Simulation summary

Calculations on the (100) surface of β-Ga2O3 (space group C2/m) (17.9 Å film) with LDA yield an electron affinity (EA) of 5.07 eV. As measured, it has an electron affinity of 4 eV (single crystal, (100) face, photoemission spectroscopy).

Calculations on the (11-20) facet of AlBN<sub>2</sub> (space group P3m1) (7.1 Å thick) with LDA yield a calculated lowest direct band-gap energy E<sub>dir</sub> of 2.437 eV.